DFT results

In₂Ga₂PSb₃ in Cm by MACE-MPA-0 (machine-learned potential) => VRH shear modulus G 21.79 GPa, Young's modulus (Voigt–Reuss–Hill average) 56.49 GPa, ω_max(Γ) of the simulation cell 295.2 cm⁻¹, E_mix (ref. In₄PSb₃ and Ga₄PSb₃, both Cm) 15.23 meV atom⁻¹
Zn₂CdHg₃Te₆ in Cm by MACE-MPA-0 (machine-learned potential) => VRH shear modulus G 14.91 GPa, Young's modulus (Voigt–Reuss–Hill average) 39.40 GPa, ω_max(Γ) of the simulation cell 150.3 cm⁻¹, E_mix (ref. ZnHgTe₂ and CdHgTe₂, both Cm) 5.933 meV atom⁻¹, ν_VRH 0.321, longitudinal sound speed in the polycrystalline material 2.954 km/s
In₂GaSe₃ in Cm by PBE+D3(BJ) => mean interlayer d-spacing 8.225 Å
MgZn₂O₃, (010) film, about 15 Å thick ({110} on the underlying cubic axes) by DFT (PBE) => ionization potential 6.09 eV
BaSrTi2O6 in Amm2 by AM05 => formation enthalpy -3.29 eV atom⁻¹
Si₂CGe in P3m1 by rVV10 => average DOS within approximately ±0.4 eV of the Fermi level 0.235 states/eV per atom
Ta₂CSe in Imm2, (010) slab, 4.8 Å film by DFT (PBEsol) => surface energy σ 2.33 J/m2
T2-MgAl₂C₂, neutral magnesium-on-aluminum antisite (Mg_Al), 30-atom cell by DFT (PBEsol) => mean outward relaxation of the nearest neighbours around the defect 0.102 Å, maximum host-atom displacement 0.109 Å
ordered Mg₀.₅Cd₀.₅I₂, sheet by HSE06 hybrid DFT => theoretical band gap 3.30 eV
Pd₆TeSe₅ in R32 by r2SCAN meta-GGA (remark: doubtful: it includes the strain energy of another functional's geometry) => formation enthalpy -0.30 eV atom⁻¹
portlandite CaH₂O₂, sheet, 1 layer by PBEsol+D3(BJ) => EA 1.11 eV
α-Si₃N₄, substitutional sulfur on the nitrogen site (S_N) (site 4 of 4), 1 in 16 by vdW-DF2 (remark: doubtful: the moment doesn't fit the electron count, so bands are partly filled on this k-mesh) => theoretical widest band gap in the vicinity of the Fermi level 4.231 eV, theoretical HOMO-LUMO gap 0.000 eV [experiment: undoped Si3N4 (P31c): optical gap 5.6 eV (powder, diffuse reflectance edge)]
chalcopyrite CdSiAs2 in I-42d, Cu substituting for Cd, 1 in 8 by PET-MAD-S 1.6 (machine-learned potential) => substitution energy 0.59 eV
ordered Cs₀.₅Rb₀.₅Cl in P4/mmm by GW (G0W0@PBE) => theoretical band gap 7.55 eV
MgGeSi₂O₆ in R3, sheet, 2 layers by rev-vdW-DF2 => cleavage energy 0.40 J/m2
Ga2GeSe in R3m, Cd substituting for Ga (next to 3 Ge and 1 Se), 1 in 32 by PBE+D3(BJ) => cell length a 4.122 Å, lattice parameter c 19.84 Å, ⟨dNN⟩ (dopant site, 4-fold coordination) 2.593 Å, relative change in volume per atom 0.690 %